Simulation summary

Compound & Symmetry & System & observed & Theory & Result \\
\hline
SnZn$_3$MgO$_6$ & No. 160 & +1% uniaxial strain along [1-100] & - & SevenNet-l3i5 (machine-learned potential) & energy relative to the unstrained cell 0.433 meV/atom; uniaxial stress, positive in tension 1.123 GPa \\
SnSi$_7$ & No. 215 & - & - & PBEsol0 & theoretical smallest direct gap 1.317 eV \\
Al2Pt & I4/mcm & - & Al2Pt (Fm-3m): volume = 17.20 Å³/atom (diffraction) & optB86b-vdW & volume 16.3 Å³/atom \\
cristobalite-type germanium dioxide & No. 92 & - & GeO2 (P42/mnm): volume = 9.26 Å³/atom (diffraction) & PBEsol & volume 14.9 Å³/atom \\